DFT results

V9Ti2Re in Cmmm, +3% biaxial strain in the (010) plane; DFT-r2SCAN; lowest optical-branch frequency at the BZ center (negative for an imaginary mode) 114.7 cm^-1
TiIr in Cmmm, (001) biaxial strain, ε∥ = +1.5%, ε⊥ = 0; GAM; lowest optical-branch frequency at the BZ center (negative for an imaginary mode) 88.04 cm^-1
Cd5ZnSe4Te2 in P3m1; Stillinger-Weber (force field); lowest optical-branch frequency at the BZ center (negative for an imaginary mode) 27.59 cm^-1
GaSb3As4 in P-3m1; DFT-HSE06; lowest optical-branch frequency at the BZ center (negative for an imaginary mode) -125.0 cm^-1
TiNb5In2 in I4/mmm; DFT-HSE06; lowest optical-branch frequency at the BZ center (negative for an imaginary mode) 70.07 cm^-1
CoNiZn2 in P4/mmm; HSE03; lowest optical-branch frequency at the BZ center (negative for an imaginary mode) 104.9 cm^-1
MgSiO3 post-perovskite in Cmcm, +2% uniaxial strain along [010]; DFT-r2SCAN; lowest optical-branch frequency at the BZ center (negative for an imaginary mode) 188.9 cm^-1; ⟨ε∞⟩ 3.190; zero-frequency electronic refractive index (directional average) 1.786 [experimental value: unstrained MgSiO3 (Pbca): electronic permittivity = 2.66 (along c, 60 K, polarised infrared reflectance); unstrained MgSiO3 (phase not stated): refractive index = 1.65 (at 589 nm)]
NaTe in P63/mmc; DFT-PBEsol; lowest optical-branch frequency at the BZ center (negative for an imaginary mode) 25.34 cm^-1